LDA gives a sheet of monoclinic Br6ReTl2 (C2/m, monoclinic) (number of layers: 1) (remark: not the ground state) an ionization potential of 5.74 eV.
PBEsol predicts that the (100) surface of tetragonal Cl5Fr2OTa (I4mm, tetragonal) (10.6 Å thin film) has an electron affinity of 4.06 eV.
N12-SX gives tetragonal Bi2OS2 (P4/nmm, tetragonal) a calculated widest gap near the Fermi level of 1.454 eV and a calculated gap between filled and empty levels of 1.454 eV. In the lab, Bi2OS2 (P4/nmm) shows a band gap of 0.99 eV (tetragonal layered, CeOBiS2 type, powder, diffuse reflectance).
MACE-MPA-0 (machine-learned potential) gives rhombohedral C7Hf2Ta5 (R-3m, rhombohedral) a bulk modulus of 357 GPa.
HISS gives trigonal Ge4Ni5PdPt (P3m1, trigonal) a density of states within about 0.4 eV of the Fermi level of 0.326 states/eV per atom.
PBEsol gives tetragonal Bi3Pd4 (I4/mmm, tetragonal) a calculated band gap of 0.00 eV.
r2SCAN gives monoclinic ordered RuCoSi0.75Ge0.25 (Pm, monoclinic) a density of states within about 0.4 eV of the Fermi level of 0.709 states/eV per atom, a spin polarisation near the Fermi level of -24.29 % and a largest spin moment on one atom of 1.495 μB.
r²SCAN+D3(BJ) gives an iodine-for-selenium substitution in trigonal HfS2Se2Ta (P-3m1, trigonal) (1 of 8 replaced) a lattice constant a of 3.601 Å, a lattice constant c of 12.27 Å, a mean distance from the doped site to its 3 nearest neighbours of 2.939 Å and a change in volume per atom of 3.529 %.
LDA gives the (0001) surface of rhombohedral Fe (iron) (R-3m, rhombohedral) (7.7 Å thin film) a net moment of 0.30 μB per atom.
PBEsol+SOC predicts that a neutral germanium monovacancy in tetragonal Br2Cl4GeRb2 (I4/mmm, tetragonal) (36 atoms per supercell) has a net spin moment of the cell of 3.934 μB, a largest spin moment on one atom of 0.633 μB and a largest orbital moment on one atom, in size of 0.050 μB.
HSE06+D3(BJ) predicts that hexagonal ZrTe2 (zirconium ditelluride) (P6_3mc, hexagonal) has a calculated band gap of 0.00 eV.
PBEsol predicts that Zr2ZnN (R-3m) has a density of states within about 0.4 eV of the Fermi level of 0.498 states/eV per atom.
PET-OMat-S (machine-learned potential) gives the (10-10) surface of ScRh4Ga3 (R-3m) (3.7 Å film) a surface energy of 1.69 J/m².
r2SCAN gives the (100) surface of CrPd2Au6 (C2/m) (11.5 Å film) (remark: not the ground state) a mean distance to the nearest neighbour of 2.765 Å, a distance between the film's outermost nuclei of 10.39 Å and a shortest distance between two atoms of 2.684 Å.
HSE06 gives a (11-20) film of BaRhCu2 (about 8 Å thick (on the ordered crystal's own axes), with Pd for the outermost Cu) a calculated band gap of 0.00 eV.
HSE06+D3 predicts that a tin-for-silicon substitution in orthorhombic SiSe2 (silicon diselenide) (Ibam, orthorhombic) (Sn doping level: 10%) has a lattice constant a of 5.898 Å, a lattice constant b of 10.50 Å, a lattice constant c of 5.945 Å, a mean distance from the doped site to its 4 nearest neighbours of 2.526 Å and a change in volume per atom of 2.425 %.
r2SCAN gives a copper-for-palladium substitution (12-fold site) in tetragonal AsHgPd5 (P4/mmm, tetragonal) (1 of 20 replaced) a substitution energy of 0.37 eV.
r2SCAN gives trigonal Co2Rh2Ru (P3m1, trigonal) a density of states within about 0.4 eV of the Fermi level of 1.105 states/eV per atom, a spin polarisation near the Fermi level of -13.22 % and a largest spin moment on one atom of 1.980 μB.
PBEsol gives the (100) surface of CsLi2Sb (Pmmn) (9.5 Å film) a surface energy of 0.45 J/m².
PBEsol gives the (11-20) surface of Na4AgCl5 (R-3m) (5.9 Å film) an ionization potential of 5.04 eV.
r²SCAN+SOC predicts that Nb substituting for Mo in ScHfMo4 (F-43m) (1 in 16) has a density of states within about 0.4 eV of the Fermi level of 0.846 states/eV per atom.
HSE06 predicts that the (11-20) surface of trigonal F6GaNiTl (P312, trigonal) (5.2 Å thin film) has an electron affinity of 2.30 eV.
r²SCAN+SOC gives the (100) surface of tetragonal SbZr2 (I4/mmm, tetragonal) (6.1 Å thin film) (remark: doubtful: it includes the strain energy of another functional's geometry) a surface energy of 1.58 J/m².
PBEsol gives orthorhombic Co2Sc7Se2 (Imm2, orthorhombic) a density of states within about 0.4 eV of the Fermi level of 0.866 states/eV per atom.
OFR2 gives ScCrO4 (I41/amd) a density of states within about 0.4 eV of the Fermi level of 0.362 states/eV per atom, a spin polarisation near the Fermi level of 96.67 % and a largest spin moment on one atom of 0.912 μB.
MACE-MPA-0 (machine-learned potential) gives orthorhombic AgCuNiSn (Ama2, orthorhombic) a volume of 15.5 Å³ per atom.
r2SCAN predicts that the (100) surface of orthorhombic CoCu4Pt2 (Immm, orthorhombic) (5.3 Å thin film) has a surface energy of 1.96 J/m².
rSCAN predicts that a mercury-for-gold substitution in cubic AuNiSb (F-43m, cubic) (1 of 8 replaced) (remark: doubtful: it includes the strain energy of another functional's geometry) has a substitution energy of 0.29 eV.
r2SCAN gives Sb substituting for Se (site 4 of 7) in Hf2Zr3Se7Te3 (P1) (1 in 14) a density of states within about 0.4 eV of the Fermi level of 0.197 states/eV per atom.
BEEF-vdW predicts that the (010) surface of orthorhombic AlAu2 (Cmc2_1, orthorhombic) (17.7 Å thin film) has a density of states within about 0.2 eV of the Fermi level of 0.303 states/eV per atom.
M06-SX predicts that Li2AgPSe4 (I-42m) has a calculated band gap of 2.63 eV.
optB88-vdW gives Mn substituting for Cu (site 6 of 7) in Ni5Cu7 (P3m1) (14.3% Mn) a density of states within about 0.4 eV of the Fermi level of 1.100 states/eV per atom, a spin polarisation near the Fermi level of -0.95 %, a net spin moment of the cell of 2.567 μB and a largest spin moment on one atom of 2.246 μB.